Computed values

Q: What does hybrid DFT (HSE06) give for the (110) face of tetragonal Al5AgNi4 (#123) (slab thickness = 6.1 Å)?
A: The calculated band gap is 0.00 eV.

Task: estimate the DFT (LDA) result for the (100) face of orthorhombic SnLa2Se5 (#55) (slab thickness = 8.1 Å).
Answer: ionization energy 6.00 eV

Task: estimate the DFT (PBEsol) result for an O atom occupying a N lattice site (site 8 of 8) in triclinic TaZr5Hf2N8 (#1) (substitution level 1/16).
Answer: density of states within about 0.4 eV of the Fermi level 0.285 states/eV per atom

Q: What does DFT (r2SCAN) give for a Ni atom occupying a Co lattice site (site 7 of 7) in trigonal Cu3Co7 (#156) (doped with 3.57% nickel)?
A: The density of states within about 0.4 eV of the Fermi level is 0.661 states/eV per atom, the spin polarisation near the Fermi level is -58.88 %, the net spin moment of the cell is 47.04 μB and the largest spin moment on one atom is 1.814 μB.

Q: What does hybrid DFT (HSE06) give for a neutral Zr vacancy defect in monoclinic MoWZrN2 (#9) (30-atom supercell, elemental reference states) (remark: doubtful: it includes the strain energy of another functional's geometry)?
A: The formation energy is 3.74 eV.

Task: estimate the r²SCAN+SOC result for an Al atom occupying a Ga lattice site in tetragonal GaPt5Mg (#123) (substitution level 1/4).
Answer: substitution energy -0.71 eV

Task: estimate the DFT (r2SCAN) result for orthorhombic Pb3Mg2Se3TeS (#44) (remark: doubtful: the cell and its end members may not have kept one structure).
Answer: energy of mixing from Mg2Pb3Se3Te2 and Mg2Pb3Se3S2 in the Imm2 structure 8.635 meV/atom

Task: estimate the r²SCAN+D3(BJ)-ATM result for a Cd atom occupying a Cu lattice site in tetragonal ZnCu2I4 (#121) (substitution level 1/10).
Answer: calculated widest gap near the Fermi level 1.294 eV and calculated gap between filled and empty levels 0.322 eV
Measurements on ZnCu2I4 (I-42m) find a band gap of 3.1 eV (film, optical absorption).

Q: What does MS0 give for the (110) face of tetragonal HfFr4Te4 (#121) (slab thickness = 21.9 Å) (remark: doubtful: it includes the strain energy of another functional's geometry)?
A: The surface energy is 0.18 J/m².

Task: estimate the HISS result for the (10-10) surface of Y3Rh2NiIn3 (P-62m) (6.4 Å film).
Answer: work function 3.21 eV

Q: What does DFT (PBEsol) give for tetragonal NpOSe (#129)?
A: The magnetic moment is 1.00 μB per atom.

Task: estimate the DFT (PBEsol) result for a neutral Zn self-interstitial in trigonal ZnIr2Y3Mg3 (#157) (27-atom supercell).
Answer: density of states within about 0.4 eV of the Fermi level 0.631 states/eV per atom

Q: What does EV93 give for the (101) surface of Ti5Ru4Pd (P4/mmm) (9.0 Å film)?
A: The work function is 3.33 eV.

Task: estimate the DFT (PBEsol) result for the (100) face of tetragonal LiNaTe (#129) (slab thickness = 11.2 Å).
Answer: surface energy 0.43 J/m²

Q: What does optPBE-vdW give for a Mo atom occupying an Al lattice site (site 2 of 2) in D022 titanium trialuminide (substitution level 1/27) (remark: doubtful: it includes the strain energy of another functional's geometry)?
A: The substitution energy is 1.28 eV.

Q: What does rev-vdW-DF2 give for a sheet of monoclinic SnVSSe3 (#6) (2-layer)?
A: The magnetic moment is 0.15 μB per atom.